First-principles data

formula; space group; case; theory; remark; result; lab value
tetragonal InAgS2; -; biaxial ε∥ = +1.5%, (001) plane; PET-OMAD-S (machine-learned potential); -; volume 24.0 Å³ per atom; unstrained InAgS2 (I-42d): volume = 24.16 Å³/atom (diffraction)
MnHgF2; C2/m; +3% biaxial strain in the (001) plane; MGGAC; -; highest spin magnetic moment among all atomic sites 4.647 μ_B; -
Ta2NbGe3C6; P3m1; -; PBEsol+SOC; -; DOS within ~0.4 eV of EF 0.347 states/eV per atom; -
Bi2SeTe2; R3m, No. 160; -; rev-vdW-DF2; doubtful: the gap is so narrow that the bands may be inverted; conduction-band effective mass 0.09 m_e; -
Zr6GaSi; P-6m2; on the lattice of Ti6GaSi; TM; -; DOS within ~0.2 eV of EF 0.526 states/eV per atom; -
K2NaSnOF5; I4mm; -; SevenNet-l3i5 (machine-learned potential); without LO-TO splitting; highest phonon wavenumber at q = 0 (without LO–TO splitting) 732 1/cm; -
Ni2Fe3Pd2; R3m, No. 160; -; r²SCAN; -; "DOS within ~0.2 eV of EF 0.877 states/eV per atom; spin polarisation of the electronic states near the Fermi level -67.94 %; highest spin magnetic moment among all atomic sites 3.124 μ_B"; -
NiYGe2; Cmcm, No. 63; biaxial ε∥ = +3%, (010) plane; r²SCAN; -; "DOS within ~0.2 eV of EF 0.387 states/eV per atom; strain energy 10.40 meV atom⁻¹; direction-averaged in-plane stress σip (positive for tension) 3.352 GPa"; -
NbHf3CN2; Imm2, No. 44; -; PET-OMat-S (machine-learned potential); -; volume 13.3 Å³ per atom; -
AuTl5O2Se; P4/mmm, No. 123; lattice parameters set to Cs5AuO2Se values; r²SCAN; -; calculated direct band gap 0.239 eV; -
TaGaPb4O8; Cmmm, No. 65; lattice parameters set to Ba4GaTaO8 values; mBJ; -; conduction-band effective mass 0.44 m_e; -
GaFeMo; I4mm, No. 107; -; HSE06; doubtful; lowest optical-branch frequency at the BZ center (negative for an imaginary mode) 187.6 1/cm; -
Bi2S2ICl; P3m1, No. 156; -; PET-MAD-S 1.6+D3(BJ) (machine-learned potential); -; volume 30.2 Å³ per atom; -
Al2PdRhFe2Ti2; P-4m2, No. 115; -; HSE06; doubtful: it includes the strain energy of another functional's geometry; E_f -0.61 eV atom⁻¹; -
ZnCsP; P-6m2, No. 187; uniaxial strain ε = -0.8% along [1-100]; PBEsol+D3(BJ); -; calculated direct band gap 0.932 eV; -
InCu2AgAu; R3m, No. 160; -; OFR2; -; DOS within ~0.2 eV of EF 0.323 states/eV per atom; -
V2MgO6; C2/m, No. 12; -; PBEsol; -; optical transition energy (median) 5.676 eV; -
Be2Sn3Se3Te2; R3m, No. 160; under 4 GPa pressure; LAK; -; DOS within ~0.2 eV of EF 0.284 states/eV per atom; -
Al3NiCoIrZr3; P-6, No. 174; -; SevenNet-0 (machine-learned potential); -; E_f -0.72 eV atom⁻¹; -
Ni2In-type Mn2Sn; P63/mmc; spins ferromagnetic; RPA@PBEsol; doubtful: it includes the strain energy of another functional's geometry; E_f 0.03 eV atom⁻¹; -
Sc3InO; Pm-3m; +0.5% uniaxial strain along [111]; OFR2; -; "DOS within ~0.2 eV of EF 0.663 states/eV per atom; strain energy 0.200 meV atom⁻¹; axial stress under uniaxial loading (tensile positive) 0.868 GPa"; -
SnPt14Mn; P4/mmm, No. 123; -; MACE-MPA-0 (machine-learned potential); -; "C44 71.01 GPa; Poisson's ratio (Voigt–Reuss–Hill average) 0.384; vL (polycrystal) 4.020 km s⁻¹; vt (polycrystal) 1.746 km s⁻¹; ΘD (elastic) 234.0 K"; -
NaHCl2; Pnnm, No. 58; uniaxial strain ε = +1.5% along [010]; SevenNet-l3i5 (machine-learned potential); -; volume 21.5 Å³ per atom; -
Mo3NbSe6Te2; P3m1, No. 156; (0001) plane strained biaxially by +1.6%, remaining dimensions unchanged; r2SCAN+D3(BJ); doubtful: the average over energy may be far from the value at the Fermi level itself, and can even change the other way; DOS within ~0.4 eV of EF 0.241 states/eV per atom; -
VO; P63mc; -; PBEsol; -; E_f -1.78 eV atom⁻¹; VO (face-centred cubic, Fm-3m): formation enthalpy = -431.8 kJ/mol (298 K)
rock-salt YN; Fm-3m; -1.5% biaxial strain in the (111) plane, other dimensions held; HSE06; -; calculated band gap Eg 1.00 eV; unstrained YN (Fm-3m): band gap = 1.5 eV
Ta4Ga3Al; Pmm2; +1% uniaxial strain along [001]; LDA; -; calculated band gap Eg 0.00 eV; -
Al2Ga2NAs3; P3m1, No. 156; -; HSE06; doubtful: it includes the strain energy of another functional's geometry; E_f -0.39 eV atom⁻¹; -
MgGeBi2; P4/mmm; on the lattice of MgSnBi2; HSE06; -; calculated band gap Eg 0.00 eV; -
Be3MgSe4; P-43m, No. 215; biaxial ε∥ = +1.5%, (001) plane; TASK; -; calculated direct band gap 4.032 eV; -
GaW4GeC2; P-6m2, No. 187; -; PBEsol; -; E_f 0.04 eV atom⁻¹; -
AlGaTeSSe; Pc; +2.25% shear strain between [100] and [010]; PBEsol; -; "directional harmonic mean hole mass ⟨1/mh*⟩⁻¹ 0.482 m_e; strain energy 1.023 meV atom⁻¹; shear stress σs 0.521 GPa"; -